crystal & symmetry & system & method & calculated energy gap [eV] & measured \\
\hline
trigonal CoInTeO₆ & P312, No. 149 & - & GW (G0W0 from r2SCAN) & 2.90 & - \\
tetragonal AgCuAl₂S₄ & I4̄2m, No. 121 & - & GW (G0W0 from r2SCAN) & 2.88 & - \\
SrScRuO6 & P312 & - & HSE06 & 1.07 & - \\
trigonal CsAu₃Se₂ & P3̄m1, No. 164 & - & GW (G0W0 from r2SCAN) & 3.03 & - \\
tetragonal AgGa₃As₂Se₂ & P4̄m2, No. 115 & - & GW (G0W0 from r2SCAN) & 1.07 & - \\
orthorhombic La₄O₄Se₃ & Amm2, No. 38 & - & GW (G0W0 from r2SCAN) & 2.62 & band gap = 1.89 eV (diffuse reflectance) \\
stannite copper cadmium tin sulfide & I4̄2m, No. 121 & - & GW (G0W0 from HSE06) & 1.33 & band gap = 1.38 eV \\
monoclinic hydrogen trititanate & C2/m, No. 12 & r2SCAN+rVV10 optimized structure & G0W0 from r2SCAN & 5.03 & Ti3O5(OH)2 (layered trititanate, C2/m): band gap = 3.65 eV (nanostructure, UV-vis diffuse reflectance) \\
CsV2Br8 & P-1 & - & HSE06 & 0.65 & - \\
tetragonal CuHg₂GaTe₄ & I4̄2m, No. 121 & - & GW (G0W0 from HSE06) & 0.75 & - \\
BiCuO2 & P21/m & - & GW (G0W0 from r2SCAN) & 1.77 & - \\
monoclinic strontium chromate & P2₁/c, No. 14 & r²SCAN-relaxed geometry & G0W0 from r2SCAN, plus r2SCAN's shift by spin-orbit coupling & 5.06 & band gap = 2.44 eV (powder, UV-visible diffuse reflectance) \\
alpha-iron tetraphosphide & P2₁/c, No. 14 & r²SCAN-relaxed geometry & G0W0 from HSE06 & 1.87 & band gap = 0.32 eV (monoclinic, 300 K, thermal gap, twice the resistivity activation energy, resistivity vs temperature) \\
K3CeCd2O6 & C2/m & - & r2SCAN & 0.11 & - \\
cryolite-type sodium hexafluoronickelate(III) & - & - & r2SCAN+U & 1.26 & - \\
chalcostibite CuSbS2 & Pnma & on the r2SCAN+rVV10 structure & G0W0 from r2SCAN & 1.60 & band gap = 1.5 eV (direct, p-type) \\